DFT (LDA) gives the point defect Cu(Ni) in fluorite-type NiSi2 (25% Cu doping) a density of states within about 0.4 eV of the Fermi level of 0.319 states/eV per atom. DFT (LDA) gives the point defect C(N) (next to 3 Mn and 3 Mo) in MgMnMo2N4 (P-3m1, No. 164) (25% C doping) a density of states within about 0.4 eV of the Fermi level of 0.344 states/eV per atom, a spin polarisation near the Fermi level of 13.38 %, a net spin moment of the cell of 0.662 μB and a largest spin moment on one atom of 0.670 μB. SCAN gives the point defect O(N) (site 4 of 5) in YSc3InN5 (R3m, No. 160) (1 out of 15) (remark: doubtful: it includes the strain energy of another functional's geometry) a substitution energy of -2.93 eV. rev-vdW-DF2 gives the point defect As(Se) (next to 3 Sb) in a sheet of GeSb2Se4 (+2.4% in-plane biaxial strain, 25% As doping) a lattice constant a of 4.083 Å, a height between the outermost atoms of 10.21 Å, a mean distance from the doped site to its 3 nearest neighbours of 2.753 Å and a change in area per atom of 0.000 %. PBE+D3(BJ) gives a sheet of SrFI an electron affinity of 2.09 eV. DFT-PBEsol gives a Hg2Mg3S4Se(11-20) slab (R3m, No. 160) (6.2 Å thin film) an ionization potential of 5.66 eV. MACE-MPA-0 (machine-learned potential) gives Sn3Ge4Si2C (Cm, No. 8) a bulk modulus of 61 GPa. DFT-PBE gives the point defect O(i)^0 in NaAg2 (Fd-3m, No. 227) (24-atom simulation cell) a density of states within about 0.4 eV of the Fermi level of 0.277 states/eV per atom. DFT-PBE gives a Cd4ZnTe5(100) slab (Imm2, No. 44) (9.2 Å thin film) a mean distance to the nearest neighbour of 2.748 Å, a distance between the film's outermost nuclei of 7.543 Å and a shortest distance between two atoms of 2.622 Å. DFT-PBEsol gives Sr2NbTiO6 (P4/mmm, No. 123) a lattice constant a of 5.593 Å and a lattice constant c of 3.971 Å. SevenNet-l3i5 (machine-learned potential) gives the point defect Si(P) in InGaPAs (R3m, No. 160) (1 out of 7) a substitution energy of 1.25 eV. WC gives a neutral Zn vacancy (next to 4 Te) in Zn5SSe2Te2 (Cm) (30-atom cell, from the pure elements) (remark: doubtful: it includes the strain energy of another functional's geometry) a formation energy of 1.05 eV. DFT-PBEsol gives the (010) surface of Y2Re2AlSb (Amm2) (6.3 Å film) a work function of 3.91 eV. SevenNet-0 (machine-learned potential) gives ζ-Fe2N-type W2C a formation energy of -0.19 eV per atom. In the lab, W2C (hexagonal) shows a formation enthalpy of -26.4 kJ/mol, or -0.0912 eV/atom (298 K). DFT-PBEsol gives the (11-20) surface of Mg2CdZnS4 (R-3m) (9.2 Å film) an electron affinity of 4.33 eV. DFT-PBE predicts that a MoN(11-20) slab (P63/mmc, No. 194) (5.7 Å thin film) has a surface energy of 2.21 J/m². DFT-r2SCAN gives the point defect Zn(Al) (next to 9 Al and 3 Co) in MoCoAl10 (R-3, No. 148) (2.5% Zn doping) a lattice constant a of 4.858 Å, a lattice constant c of 25.85 Å, a mean distance from the doped site to its 12 nearest neighbours of 2.769 Å and a change in volume per atom of -0.183 %. DFT-r2SCAN predicts that SnGeSSe (Pmn21, No. 31) (remark: doubtful: it includes the strain energy of another functional's geometry) has a formation energy of -0.34 eV per atom. DFT-r2SCAN gives the point defect V(N)^0 (site 3 of 4) in TiNb7N8 (Pmm2, No. 25) (32-atom simulation cell) a mean outward shift of the defect site's first shell of neighbours of 0.003 Å and a largest shift of a host atom of 0.037 Å. PBE+D3 predicts that the (110) surface of chalcopyrite CuInSe2 (I-42d) (4.2 Å film) has an electron affinity of 3.77 eV. In experiments on CuInSe2 (I-42d), the electron affinity is 4.58 eV. SCAN predicts that Ba2ZrSnO6 (Fm-3m, No. 225) has a calculated band gap of 4.76 eV. Experimentally, BaZr0.5Sn0.5O3 (alloy, Pm-3m) has a band gap of 4.2 eV (UV-vis diffuse reflectance at room temperature). DFT-r2SCAN gives the point defect Zn(Be) (13-fold site) in CdBe4Au3 (R3, No. 146) (6.25% Zn doping) a density of states within about 0.4 eV of the Fermi level of 0.195 states/eV per atom. DFT (LDA) gives the point defect V(Te)^0 (site 1 of 4) in MoSeTe (P3m1, No. 156) (36-atom simulation cell, with respect to the elemental phases) (remark: doubtful: it includes the strain energy of another functional's geometry) a formation energy of 2.79 eV. PBE+D3(BJ) gives an isolated sheet of 4H-NbSe2 (N = 2 layers) a mean distance to the nearest neighbour of 2.592 Å, a height between the outermost atoms of 9.498 Å and a mean spacing of the layers of 6.123 Å. HSE06@PBE predicts that chalcopyrite AgGaS2 has a calculated smallest direct gap of 1.930 eV. In experiments on it, the band gap is 2.55 eV (chalcopyrite). WC predicts that an isolated sheet of WSSe (R3m, No. 160) (1L) (remark: doubtful) has an electron affinity of 3.40 eV. DFT-r2SCAN gives the point defect Zr(i)^0 in beta-Zr2N2S (40-atom simulation cell, with respect to the elemental phases) (remark: doubtful: it includes the strain energy of another functional's geometry) a formation energy of 5.03 eV. SevenNet-0 (machine-learned potential) gives a neutral In-on-Sb antisite in InGaPSb (P2221) (32-atom cell, from the pure elements) a formation energy of 0.75 eV. revTPSS gives Pb5S4Se (Immm) a calculated smallest direct gap of 0.247 eV. revTPSS predicts that calcite-type InBO3 has a calculated band gap of 2.84 eV. Experiment gives it a band gap of 5.3 eV (calcite type, powder). DFT-r2SCAN gives HfZrCl8 (P2, No. 3) (remark: doubtful) a hole mass (harmonic mean over directions) of 1.935 m_e. DFT-PBEsol gives a CoPdGe2(100) slab (P21, No. 4) (4.8 Å thin film) a surface energy of 1.02 J/m².